Computed values

| formula | space group | case | method | remark | result | lab value |
|---|---|---|---|---|---|---|
| AgMgCl3 | R-3, No. 148 | neutral chlorine-site vacancy, 40-atom cell, chemical potentials of the pure elements | LDA | doubtful: it includes the strain energy of another functional's geometry | E_f 3.87 eV | - |
| ordered V2NbMo0.5W0.5Te8 | Amm2, No. 38 | - | r2SCAN+rVV10 | doubtful: the cells may be in different spin or electronic states, so their differences needn't come from the stated change | spin polarisation in the vicinity of the Fermi level 15.77 %; V2NbMoTe8–V2NbWTe8 mixing energy (Pmm2 endmembers as reference) -1.287 meV per atom | - |
| Ti5C3P2 | R-3m, No. 166 | neutral titanium-site vacancy (site 3 of 3), 40-atom supercell | GGA-PBEsol | - | near-Fermi-level density of states (DOS, window half-width ≈ 0.4 eV) 0.424 states/eV per atom | - |
| Sn3Pd2RhYLa2 | Amm2, No. 38 | - | HISS | - | calculated band-gap energy 0.00 eV | - |
| In4NPAs2 | Pmm2 | Si substituting for P, 1 in 4 | r²SCAN | - | unit cell dimension a 4.068 Å; b 8.238 Å; unit-cell parameter c 5.763 Å; average distance from the dopant site to its 4 nearest neighbors 2.580 Å; change in average atomic volume 0.415 % | - |
| ordered InP0.5As0.5 | Pmn21, No. 31 | germanium incorporated on the indium sublattice (next to 4 As), 1 in every 16 substituted | optB88-vdW | doubtful: it includes the strain energy of another functional's geometry | substitution energy 0.78 eV | - |
| ordered Cd0.6Hg0.4S0.4Te0.6(0 1 0) surface | Cm, No. 8 | 4.4 Å slab | PET-OMat-S (machine-learned potential) | - | surface energy σ 0.12 J m⁻² | - |
| ZnMgSr(1 0 0) surface | P4/nmm, No. 129 | 9.0 Å slab | N12 | doubtful | near-Fermi-level density of states (DOS, window half-width ≈ 0.2 eV) 0.776 states/eV per atom | - |
| RbHg2InTe4 | I222 | - | DD-RSH-CAM | - | calculated largest energy gap near the Fermi level 2.211 eV; calculated ε(lowest unoccupied) − ε(highest occupied) 2.211 eV | - |
| UPS(1 0 0) surface | P4/nmm, No. 129 | 7.4 Å slab | GGA-PBEsol | - | calculated band-gap energy 0.00 eV | bulk UPS (P4/nmm): band gap = 0 eV (metallic, no gap) |
| Co3WTi2Ge3(0 1 0) surface | Amm2, No. 38 | 20.9 Å slab | HSE | doubtful: it includes the strain energy of another functional's geometry | surface energy σ 1.86 J m⁻² | - |
| ordered Sn0.5Ge0.25Si0.25 | P63mc, No. 186 | - | v2-sregTM | - | near-Fermi-level density of states (DOS, window half-width ≈ 0.4 eV) 0.213 states/eV per atom | - |
| Zr2Hf3C2N3 | C2/m, No. 12 | - | HSE03 | - | near-Fermi-level density of states (DOS, window half-width ≈ 0.4 eV) 0.196 states/eV per atom | - |
| ordered In0.4Ga0.6P0.2Sb0.8(11-20) surface | R3m, No. 160 | 4.3 Å slab | HSE | - | calculated lowest direct band-gap energy E_dir 1.966 eV | - |
| ordered Ge0.6Si0.4 | Imm2, No. 44 | - | HSE | - | calculated largest energy gap near the Fermi level 0.906 eV; calculated ε(lowest unoccupied) − ε(highest occupied) 0.906 eV | Ge0.6Si0.4 (alloy, amorphous): optical gap = 1.41 eV (film, hydrogenated alloy) |
| Sn3Ge4Se2Te5 | Cm, No. 8 | sulfur incorporated on the tellurium sublattice (site 4 of 5), 20% S substitution | r²SCAN | - | calculated largest energy gap near the Fermi level 0.222 eV; calculated ε(lowest unoccupied) − ε(highest occupied) 0.222 eV | - |